r2SCAN+rVV10 predicts that Sr2SeS [R-3m] has a calculated min. direct gap of 3.17 eV.
r²SCAN gives Al<sub>2</sub>GaTi [P4/mmm] a formation energy from the elements of -0.39 eV atom⁻¹.
r²SCAN gives Ga<sub>12</sub>CoY<sub>4</sub> [Im-3m] a formation energy from the elements of -0.57 eV atom⁻¹.
the study of adsorption in HSE06+D4 (starting from r2SCAN's structures) gives InK<sub>3</sub>P<sub>2</sub>(0 1 0) [Ibam] a HSE06-D4 adsorption energy of CO of -0.37 eV.
r²SCAN gives Sr<sub>4</sub>BaO<sub>5</sub> [C2/m] a formation energy of a surface O vacancy of 5.69 eV.
r2SCAN+rVV10 predicts that BeCdTe<sub>2</sub> [Pna2<sub>1</sub>] has a formation energy from the elements of -0.47 eV atom⁻¹.
DD-r2SCANH with spin-orbit coupling predicts that HgCs<sub>2</sub>O<sub>2</sub> [I4/mmm] has a calculated band-gap energy of 4.95 eV.
G0W0@r2SCAN gives Rb2GeTeO6 [R3] a calculated electronic energy gap E<sub>g</sub> in the G0W0 approximation of 5.64 eV.
r2SCAN+rVV10 predicts that GdV2O4 [I41/amd] (remark: the magnetic order is undecided) has a net magnetization of 0.00 μ_B/atom.
r²SCAN predicts that interstitial Mn (Mn<sub>i</sub>) in BeZnGe<sub>2</sub>N<sub>4</sub> [I-4] (remark: with the framework broken) has an interstitial manganese binding energy of -5.25 eV.
r²SCAN gives MoTaC [C2/m] a volumetric mass density of 12.17 g/cm^3, an energy relative to the most stable decomposition products of 50 meV atom⁻¹, an atomization energy per atom of 7.45 eV atom⁻¹ and a D(E<sub>F</sub>) of 0.37 per eV per atom.
r²SCAN predicts that Ta<sub>2</sub>K<sub>3</sub>O<sub>7</sub> [I4/mmm] has a volumetric mass density of 5.66 g/cm^3, an energy relative to the most stable decomposition products of 63 meV atom⁻¹, an atomization energy per atom of 5.79 eV atom⁻¹ and a D(E<sub>F</sub>) of 0.17 per eV per atom.
HSE06 gives InSb-IV [Cmcm] a calculated band-gap energy of 0.00 eV. In experiments on InSb (sphalerite, F-43m), the band gap is 0.18 eV (at Γ).
r2SCAN+U predicts that orthorhombic CrNdO<sub>3</sub> has a modulus of rigidity of 100 GPa and an E-modulus of 255 GPa.
r²SCAN gives SnZnLi<sub>2</sub>S<sub>4</sub> [I-4] a modulus of rigidity of 20 GPa and an E-modulus of 53 GPa.
HSE06 gives BeZn<sub>2</sub>MgO<sub>4</sub> [I-42m] a formation energy from the elements of -2.11 eV atom⁻¹.
HSE06+D3 predicts that SnHgAg<sub>2</sub>Se<sub>2</sub>S<sub>2</sub> [C2] has a net magnetization of 0.00 μ_B/atom.
r2SCAN+rVV10 gives CsPI<sub>3</sub>(0 0 1) [P2<sub>1</sub>/c] an ionization potential of 5.59 eV.
r²SCAN gives Lu<sub>2</sub>CaO<sub>4</sub>(1 3 0) [Cmcm] an ionization potential of 4.33 eV.
r2SCAN+rVV10 predicts that NiNbTe<sub>5</sub> [Cmcm] has a volumetric mass density of 7.04 g/cm^3, an energy relative to the most stable decomposition products of -17 meV atom⁻¹, an atomization energy per atom of 3.83 eV atom⁻¹ and a D(E<sub>F</sub>) of 0.27 per eV per atom.
r²SCAN gives In<sub>3</sub>Cd<sub>3</sub>Y<sub>2</sub> [Pmmm] a volumetric mass density of 7.48 g/cm^3, an energy relative to the most stable decomposition products of 8 meV atom⁻¹, an atomization energy per atom of 2.79 eV atom⁻¹ and a D(E<sub>F</sub>) of 0.44 per eV per atom.
r²SCAN predicts that Cu<sub>2</sub>CaSi(0001) [P6<sub>3</sub>/mmc] has an electron work function of 2.70 eV.
r2SCAN+rVV10 gives tetragonal Dy$_{5}$SnSe$_{4}$ [I4/m] an atomic volume of 24.6 Å³/atom.
HSE06, as a correction to r2SCAN+rVV10 gives the (01-12) surface of ZnPdF6 [R-3] an ionization energy I from DFT-HSE06 of 11.01 eV and a depth of the HSE06 conduction band minimum below the vacuum level of 7.08 eV.
HSE06 predicts that Pt<sub>3</sub>P<sub>2</sub>S<sub>8</sub> [P-3m1] has a net magnetization of 0.00 μ_B/atom.
G0W0@r2SCAN (with r2SCAN's spin-orbit coupling added) gives ZrLu<sub>2</sub>O<sub>5</sub> [P1] a calculated direct QP gap (G₀W₀+SOC) of 5.33 eV and a calculated G₀W₀+SOC gap difference E<sub>g</sub>(direct) − E<sub>g</sub>(fundamental) of 0.00 eV.
r²SCAN gives Al2O3 [Pbcn] a formation energy from the elements of -3.21 eV atom⁻¹. Experimentally, Al2O3 (corundum, R-3c) has a formation enthalpy of -1675.7 kJ/mol (single crystal, 298.15 K, combustion calorimetry).
r²SCAN predicts that Y<sub>3</sub>Si<sub>3</sub>O<sub>10</sub>F [P2<sub>1</sub>/c] has an atomic volume of 12.4 Å³/atom. In the lab, it shows a volume of 12.29 Å³/atom (diffraction).
r²SCAN predicts that CuSF [P-1] has a maximum on-site magnetic moment of 0.46 μ_B, a magnetic polarization J of 0.00 T and a Fermi-level spin polarization magnitude of 0.00 %.
HSE06 gives InAsO4 [Cmcm] a formation energy from the elements of -1.46 eV atom⁻¹. In the lab, InAsO4 (phase not stated) shows a formation enthalpy of -233.8 kcal/mol (298 K).
r²SCAN predicts that OsTiGe(2 3 1) [Ima2] has an E<sub>surf</sub> of 1.92 J m-2.
r2SCANh predicts that Ag<sub>2</sub>O<sub>3</sub> [Fdd2] has a calculated min. direct gap of 1.73 eV, a volumetric mass density of 7.05 g/cm^3 and an energy relative to the most stable decomposition products of 163 meV atom⁻¹. Measurements on Ag2O3 (Fdd2) find a density of 7.084 g/cm³.